compound, space group, system, functional, result, observed
hexagonal magnesium silicide, #189, "(10-10) slab, 18.2 Å slab", PBEsol, mean density of states in a window of roughly ±0.2 eV centred on E_F 0.252 states/eV per atom, -
monoclinic TiMoSe4, #12, "two-dimensional crystal, 2 layers thick", r²SCAN+rVV10, mean density of states in a window of roughly ±0.2 eV centred on E_F 0.552 states/eV per atom, -
D023 MgAg3, #139, "(100) slab, 8.1 Å slab", r²SCAN+rVV10, mean density of states in a window of roughly ±0.2 eV centred on E_F 0.285 states/eV per atom, -
monoclinic LaHfNbN3, #11, "(100) slab, 11.1 Å slab", vdW-DF-C09, mean density of states in a window of roughly ±0.2 eV centred on E_F 0.395 states/eV per atom, -
tetragonal TiTaWRu, #99, "(110) slab, 13.3 Å slab", HSE06, mean density of states in a window of roughly ±0.2 eV centred on E_F 0.631 states/eV per atom, -
tetragonal LaZn3Si, #107, "(100) slab, 6.2 Å slab", r²SCAN+SOC, mean density of states in a window of roughly ±0.2 eV centred on E_F 0.440 states/eV per atom, -
monoclinic MoReS3Se, #8, -, HSE06+D3(BJ), mean density of states in a window of roughly ±0.2 eV centred on E_F 0.346 states/eV per atom, -
rhombohedral MnPdS2, #166, "(10-10) slab, 4.5 Å slab", PBEsol, mean density of states in a window of roughly ±0.2 eV centred on E_F 0.614 states/eV per atom; degree of spin polarisation around E_F -6.33 %; maximum atom-resolved spin moment 2.198 Bohr magnetons, -
tetragonal CaRh2GaGe, #107, "(100) slab, 6.2 Å slab", PBEsol, mean density of states in a window of roughly ±0.2 eV centred on E_F 0.640 states/eV per atom, -
tetragonal NpRu2Si2, #139, -, PBEsol, mean density of states in a window of roughly ±0.2 eV centred on E_F 2.106 states/eV per atom; degree of spin polarisation around E_F 74.38 %; maximum atom-resolved spin moment 3.359 Bohr magnetons, ordered moment 1.5 μB (for Np)
hexagonal ZrNi2Sn, #194, -, HSEsol, mean density of states in a window of roughly ±0.2 eV centred on E_F 0.522 states/eV per atom, -
TiTa2Ru4Al, -, "slab model of the (110) surface, about 9 Å thick, with gallium in place of the outermost aluminum", r2SCAN, mean density of states in a window of roughly ±0.2 eV centred on E_F 0.484 states/eV per atom, -